Simulation summary

At the vdW-DF2 level, Ni₃Sn₃Sb (space group Cm) shows a V/N of 21 Å³ per atom.

According to MACE-MPA-0 (machine-learned potential), Sc₄Al₃N₇ (space group R3̄m) (R3̄m site ordering, fraction of unlike pairs = 43%) has a V/N of 10 Å³ per atom.

According to DFT (PBEsol), TiNi₃GeSi₃ (space group Pm) has a mean density of states in a window of roughly ±0.2 eV centred on E_F of 0.543 states/eV per atom.

According to r2SCAN+rVV10, ZnSnN₂ (space group R3m) (under biaxial strain of +2% in the (0001) plane, other dimensions fixed) has an energy difference ΔE with respect to the unstrained lattice of 12.45 meV/atom and an average in-plane normal stress (+ tensile, − compressive) of 7.042 GPa.

According to DFT (PBEsol), HfWSiGe (space group Pmmm) (remark: doubtful: it includes the strain energy of another functional's geometry) has a heat of formation of -0.1 eV/atom.

According to AM05, HfNb₃ (space group P4/mmm) has a calculated E_g of 0.0 eV.

According to WC, W5MoN6 (space group Pmm2) has a mean density of states in a window of roughly ±0.4 eV centred on E_F of 0.492 states/eV per atom.

At the Stillinger-Weber (force field) level, ordered HgS₀.₆Se₀.₂Te₀.₂ (space group R3m) ((0001) plane strained biaxially by -4.5%) shows an energy difference ΔE with respect to the unstrained lattice of 32.86 meV/atom and an average in-plane normal stress (+ tensile, − compressive) of -4.490 GPa.

At the DFT (PBEsol) level, lacunar spinel Mo₄GaSe₈ shows a lattice parameter along the a axis of 10.12 Å, a mass density of 6.957 g/cm3, a mean NN distance of 2.438 Å, a distance from molybdenum to the closest atom in its first coordination shell of 2.455 Å and a maximum first-shell Mo–neighbour separation r_max of 2.871 Å. Measurements on it find a = 10.165 Å (100 K, diffraction).

According to DFT (PBEsol), Ba₂CaWO₆ (space group I4/m) has a V/N of 15 Å³ per atom. In experiments on it, the volume is 14.76 Å³/atom (diffraction).

According to PET-OMat-S (machine-learned potential), AlGaAs2 (space group Pmn21) has a K_0 of 63 GPa.

At the DFT (PBE) level, Cu4Co3Ni (space group P4/mmm) shows a mass density of 8.908 g/cm3, a mean NN distance of 2.476 Å, a lattice parameter along the a axis of 2.476 Å, a c lattice constant of 14.89 Å and an average nearest-neighbor distance at the 8-coordinate Cu site of 2.511 Å.

According to DFT (PBEsol), Zr₅Al₂C₃ (space group R3̄m) ((0001) plane strained biaxially by -4.5%) has a calculated E_g of 0.0 eV.

At the HSE03 level, LaLuO₃ (space group P3m1) shows a calculated E_g of 5.1 eV. As measured, LaLuO3 (Pnma) has an optical gap of 5.6 eV (at an unstated temperature, on a single crystal).

According to SevenNet-0 (machine-learned potential), ordered Sn₀.₅Ge₀.₅Si₂N₄ (space group Pm) has a heat of formation of -0.7 eV/atom.

At the rVV10 level, hexagonal Ge₂Sb₂Te₅ ((0001) plane strained biaxially by -0.8%) shows a calculated lowest direct bandgap of 0.422 eV. In experiments on unstrained Ge2Sb2Te5 (hexagonal, P-3m1), the optical gap is 0.5 eV.